DFT results

BaFe4O11Sr3 (No. 65) by r2SCAN+U => maximum atomic magnetic moment μ_max 3.84 Bohr magnetons, saturation magnetization 0.00 T, ferromagnetic stabilization energy relative to the lowest competing magnetic order -117 meV per magnetic atom
AsCu2O5 (No. 12) by DFT-r2SCAN => formation energy from the elements -0.91 eV per atom
O11Sc2Te4 (No. 15) by DFT-r2SCAN => net magnetic moment μ 0.00 μB/atom
CuF6K2Mn (No. 69) by r2SCAN+U => maximum atomic magnetic moment μ_max 4.10 Bohr magnetons, saturation magnetization 0.00 T, ferromagnetic stabilization energy relative to the lowest competing magnetic order -3 meV per magnetic atom
CsFeO4Tl4 (No. 82) by DFT-PBE => D_calc 6.01 g/cm3, energy relative to competing phases 82 meV/atom, energy of cohesion 3.46 eV per atom
CFePd6 (No. 148) by DFT-r2SCAN => volume per atom 13.8 Å³/atom
CuGaY2 (No. 38) by DFT-r2SCAN => K0 70 GPa
Cr2HfMgN4 (No. 10) by DFT-HSE06 => calculated minimum direct band gap 2.47 eV, D_calc 7.65 g/cm3
Pt2Se2Ta11W3 (No. 99) by r2SCAN+rVV10 => D_calc 16.27 g/cm3, energy relative to competing phases 74 meV/atom, energy of cohesion 7.81 eV per atom, density of states at the Fermi energy 0.59 per eV per atom
Lu2O3 (No. 167) by DFT-PBE => volume per atom 13.9 Å³/atom [expt.: Lu2O3 (I213): volume 14.02 Å³/atom (diffraction)]
β-CsI3Pb by DFT-HSE06 => calculated minimum direct band gap 1.95 eV
Br3InV (No. 167) by DFT-HSE06 => band gap narrowing due to parallel spin alignment (HSE06) 0.47 eV, HSE06 band gap in the ferromagnetic state 2.96 eV